Sc4GaN5 [R-3m], on the lattice of Sc4InN5 by PBE0 → calculated minimum direct band gap 3.212 eV
LaScO<sub>3</sub> [R-3c, rhombohedral], lattice parameters set to LaLuO<sub>3</sub> values by LDA → calculated minimum direct band gap 3.733 eV [measured: unstrained LaScO3 (Pnma): band gap = 6.0 eV (onset of optical conductivity)]
wurtzite CdS [P6<sub>3</sub>mc, hexagonal], (0001)-plane biaxial strain: +1.6% by GW (G0W0 from PBE) → calculated minimum direct band gap 1.822 eV [measured: unstrained CdS (P63mc): band gap = 2.42 eV]
ordered CdS0.25Se0.25Te0.5 [Pm], at 2 GPa by HSE06 → calculated minimum direct band gap 1.078 eV
Tl2LiSbI6 [Fm-3m] by PBEsol → calculated minimum direct band gap 2.133 eV
antifluorite Rb<sub>2</sub>S by HSE03 → calculated minimum direct band gap 3.229 eV
CaO by PBEsol → calculated minimum direct band gap 3.923 eV [measured: smallest direct gap = 7.08 eV (assigned to Γ though others put the least direct gap at X, at an unstated temperature)]
Mo4S7Se [Cm], +1.6% biaxial strain in the (100) plane by GFN1-xTB (tight binding) (remark: doubtful: it relaxed to a cell whose proportions differ from the given one's by over 8%) → calculated minimum direct band gap 0.953 eV
AlYO<sub>3</sub> [P3m1, trigonal], (0001)-plane biaxial strain: +2% by GW (G0W0 from PBE) → calculated minimum direct band gap 4.400 eV
CaPCl [I4mm, tetragonal] by TPSS → calculated minimum direct band gap 0.279 eV
wurtzite ZnSe [P6<sub>3</sub>mc, hexagonal] by PBE0 → calculated minimum direct band gap 2.937 eV [measured: band gap = 2.8 eV (wurtzite, 0 K, direct)]
CrPb<sub>2</sub>O<sub>5</sub> [C2/m, monoclinic] by LDA → calculated minimum direct band gap 1.744 eV